Calculated properties

wolframite-type scandium orthoniobate by DFT-PBEsol (remark: without LO-TO splitting) -> ω_max(Γ) 807 1/cm
LiNb3O8 (lithium triniobate) in P21/c by hybrid DFT (HSE06) (remark: without LO-TO splitting) -> ω_max(Γ) 929 1/cm
BaLaBiSeS3 in Pnma by DFT (r2SCAN) (remark: without LO-TO splitting) -> ω_max(Γ) 287 1/cm
CdSrAsH in P3m1 by DFT (r2SCAN) (remark: without LO-TO splitting) -> ω_max(Γ) 1143 1/cm
Ti2BiRbO6 in Pm by DFT (LDA) (remark: without LO-TO splitting) -> ω_max(Γ) 807 1/cm
Ba4O5 in Pm by DFT (r2SCAN) (remark: without LO-TO splitting) -> ω_max(Γ) 927 1/cm
ZnHgSiTe4 in I-4 by r2SCAN+rVV10 (remark: without LO-TO splitting) -> ω_max(Γ) 375 1/cm
LiNbO3 (lithium metaniobate) in Pnma by hybrid DFT (HSE06) (remark: without LO-TO splitting) -> ω_max(Γ) 910 1/cm; vs lab value: LiNbO3 (R-3): highest zone-centre phonon 738 cm⁻¹ (powder, Raman scattering)